DFT results

According to WC, spinel CdGa2O4 (space group Fd-3m) has a theoretical lowest direct bandgap of 1.784 eV. In experiments on it, the band gap is 3.5 eV (powder, diffuse reflectance).
At the PBE+D3(BJ) level, an ultrathin sheet of BaPbSn<sub>2</sub>F<sub>8</sub> (biaxial in-plane strain ε = -1.5%) shows a CBM depth below vacuum of 1.7 eV.